First-principles data

stishovite (SiO2) (space group P42/mnm), at 1.5 GPa by LDA (VWN) => calculated band gap 5.09 eV [experiment: SiO2 (P42/mnm) at ambient pressure: optical gap = 8.75 eV (single crystal, 290 K, optical absorption threshold)]
Ru<sub>3</sub>Rh (space group P-6m2, No. 187), constrained to the Ru<sub>3</sub>Co lattice by r²SCAN => calculated band gap 0.00 eV
TaNS (space group C2/m) by GGA-PBEsol => calculated band gap 0.90 eV
Rb<sub>2</sub>Cu<sub>3</sub>S<sub>4</sub> (space group Fmmm, No. 69) by rSCAN => calculated band gap 0.00 eV
PbSrTi<sub>2</sub>O<sub>6</sub> (space group P4mm, No. 99), uniaxial strain ε = -1.5% along [110] by GLLB-SC => calculated band gap 3.59 eV [experiment: Pb0.5Sr0.5TiO3 (alloy): optical gap = 3.55 eV (film)]
GaB<sub>2</sub>N<sub>2</sub>As (space group P3m1, No. 156), at p = 2.5 GPa by GGA-PBE => calculated band gap 0.00 eV
ordered Ta<sub>0.5</sub>Nb<sub>0.5</sub>N (space group P-6, No. 174) by r²SCAN => calculated band gap 0.00 eV
2H-WSSe (space group P6<sub>3</sub>mc, No. 186), shear strain of +3.6% between the [0001] and [11-20] directions by GW (G0W0@PBEsol) => calculated band gap 1.13 eV [experiment: WSSe (P3m1): optical gap = 1.84 eV (film, 1 layer, photoluminescence band centre)]
SnO2 (space group Fd-3m) by GW (G0W0@PBE) => calculated band gap 4.49 eV [experiment: SnO2 (P42/mnm): band gap = 3.5 eV (n-type electrode)]
HfSnS<sub>4</sub> (space group C2/m, No. 12) by rev-vdW-DF2 => calculated band gap 0.00 eV
CaIr<sub>2</sub>As<sub>2</sub> (space group I4/mmm, No. 139) by r²SCAN => calculated band gap 0.00 eV
MoSeTe (space group P-6m2, No. 187), uniaxial strain ε = +0.75% along [1-100] by HSE => calculated band gap 0.92 eV
NaLaHf<sub>2</sub>O<sub>6</sub> (space group Amm2, No. 38) by GGA-PBEsol => calculated band gap 3.66 eV
Cs<sub>2</sub>NaInI<sub>6</sub> (space group P4/mmm, No. 123), at p = 1 GPa by GGA-PBEsol => calculated band gap 0.00 eV
Sc<sub>2</sub>In (space group P6<sub>3</sub>/mmc, No. 194), -3.6% (10-10) biaxial strain by WC => calculated band gap 0.00 eV
M-yttrium orthoniobate, +2.25% uniaxial deformation along [001], cell otherwise fixed by vdW-DF => calculated band gap 3.60 eV [experiment: unstrained YNbO4 (C2/c): band gap = 4.4 eV (transmittance)]
ordered RbBr<sub>0.5</sub>I<sub>0.5</sub> (space group P4/mmm, No. 123), constrained to the Cs<sub>2</sub>BrI lattice by GW (G0W0@PBE) => calculated band gap 5.02 eV
β-triniobium octabromide by HSEsol => calculated band gap 0.16 eV [experiment: optical gap = 0.37 eV (layer-dimerized low-temperature phase, single crystal, FTIR transmission spectroscopy)]
elemental phosphorus, ultrathin sheet, under an in-plane biaxial strain of -0.8% by revPBE => calculated band gap 0.94 eV
Ge<sub>2</sub>SbAlTe<sub>5</sub> (space group P3m1, No. 156) by PBE+SOC => calculated band gap 0.00 eV
ordered RbTa<sub>0.5</sub>Nb<sub>0.5</sub>O<sub>3</sub> (space group Pm, No. 6) by PBE0@PBE => calculated band gap 4.60 eV
zirconium(IV) silicate (space group I-4m2, No. 119) by HSE06@PBE => calculated band gap 5.37 eV [experiment: ZrSiO4 (I41/amd): band gap = 7.1 eV (estimate from synchrotron-excited luminescence spectra)]
GaB<sub>5</sub>N<sub>4</sub>P<sub>2</sub> (space group Amm2, No. 38), at p = 1.5 GPa by HSE06@PBE => calculated band gap 1.33 eV
Zn<sub>2</sub>Al<sub>5</sub> (space group C2/m, No. 12), +3% (001) biaxial strain by r²SCAN => calculated band gap 0.00 eV
GeSiN<sub>2</sub>O (space group P2<sub>1</sub>, No. 4) by GLLB-SC => calculated band gap 5.89 eV
arsenous iodide (space group R-3, No. 148), uniaxial strain ε = -1.6% along [1-100] by HSE06@PBE => calculated band gap 2.84 eV [experiment: unstrained AsI3 (R-3): band gap = 2.08 eV (293 K, indirect, optical absorption)]
spinel magnesium chromite, constrained to the MgTi<sub>2</sub>O<sub>4</sub> lattice by HSE => calculated band gap 4.30 eV [experiment: MgCr2O4 (Fd-3m): optical gap = 1.95 eV (nanostructure, diffuse reflectance)]
aluminium arsenide (space group R-3m, No. 166) by r²SCAN => calculated band gap 0.00 eV [experiment: AlAs (zincblende, F-43m): band gap = 2.15 eV (300 K, indirect, excitonic gap, photoluminescence)]
ordered Hg<sub>0.5</sub>Zn<sub>0.5</sub>S<sub>0.875</sub>Se<sub>0.125</sub> (space group P3m1, No. 156) by optB88-vdW (remark: doubtful: the gap is so narrow that the bands may be crossed or inverted) => calculated band gap 0.08 eV
Pb3SeTe2 (space group P3m1) by HSE => calculated band gap 1.08 eV
ordered LiTa<sub>0.5</sub>Nb<sub>0.5</sub>O<sub>3</sub> (space group R-3, No. 148), shear strain of +1.5% between the [11-20] and [1-100] directions by GGA-PBE => calculated band gap 2.78 eV
ordered NiSi<sub>0.25</sub>Ge<sub>0.75</sub> (space group Pm, No. 6), (001)-plane biaxial strain: +2%, cell clamped out of plane by GGA-PBEsol => calculated band gap 0.00 eV